{"formula": "monoclinic Ga4Al2Sb2PN3", "sg": "Pm, no. 6", "xc": "MACE-MPA-0 (machine-learned potential)", "formation energy per atom [eV/atom]": -0.3}
{"formula": "monoclinic ScBN2", "sg": "Cm, no. 8", "xc": "PET-OMAD-S (machine-learned potential)", "remark": "doubtful: it includes the strain energy of another functional's geometry", "formation energy per atom [eV/atom]": -1.2}
{"formula": "Hf4CdSnC2", "sg": "P-6m2", "xc": "SevenNet-l3i5 (machine-learned potential)", "formation energy per atom [eV/atom]": -0.7}
{"formula": "In2SeS", "sg": "Cm", "xc": "PBE+D3(BJ)", "formation energy per atom [eV/atom]": -0.5}
{"formula": "hexagonal Zn2Al2O5", "sg": "P63/mmc, no. 194", "xc": "GGA-PBE", "formation energy per atom [eV/atom]": -2.2}
{"formula": "cubic HgI", "sg": "F-43m, no. 216", "xc": "DFT-LDA", "remark": "doubtful: it includes the strain energy of another functional's geometry", "formation energy per atom [eV/atom]": -0.1, "experimental value": "Hg2I2 (I4/mmm): formation enthalpy -28.91 kcal/mol (298 K)"}
{"formula": "tetragonal Pb2FeNbO6", "sg": "P4/mmm, no. 123", "xc": "GGA-PBE", "remark": "doubtful: it includes the strain energy of another functional's geometry", "formation energy per atom [eV/atom]": -1.7}
{"formula": "tetragonal In2TaNb3Ge4Sb2", "sg": "I4mm, no. 107", "xc": "WC", "formation energy per atom [eV/atom]": -0.2}
{"formula": "rhombohedral In2B3N4P", "sg": "R3m, no. 160", "xc": "PET-OMat-S (machine-learned potential)", "remark": "doubtful: it includes the strain energy of another functional's geometry", "formation energy per atom [eV/atom]": -0.1}
{"formula": "HfPtZr2Te8", "case": "sheet", "xc": "AM05", "formation energy per atom [eV/atom]": -0.6}
{"formula": "hexagonal YOs3AlSi", "sg": "P63/mmc, no. 194", "xc": "MACE-MPA-0 (machine-learned potential)", "formation energy per atom [eV/atom]": -0.3}
{"formula": "NiAs-type AuSn", "xc": "PBE+D3", "formation energy per atom [eV/atom]": -0.1, "experimental value": "formation enthalpy -30.5 kJ/mol (at 273 K, by metal solution calorimetry)"}